Computed values

1. K3SmAs2S8 (C2/c): revPBE+D3 mean atomic volume 26.4 Å³/atom; vs experiment: volume = 27.49 Å³/atom (220 K, diffraction)
2. Mn2O3 (Pbca): PBEsol mean atomic volume 10.0 Å³/atom; vs experiment: volume = 10.43 Å³/atom (diffraction)
3. defect chalcopyrite mercury indium selenide: PBE0 mean atomic volume 29.5 Å³/atom; vs experiment: volume = 28.00 Å³/atom (diffraction)
4. B2 nickel monoaluminide: AM05 mean atomic volume 11.7 Å³/atom; vs experiment: volume = 11.96 Å³/atom (diffraction)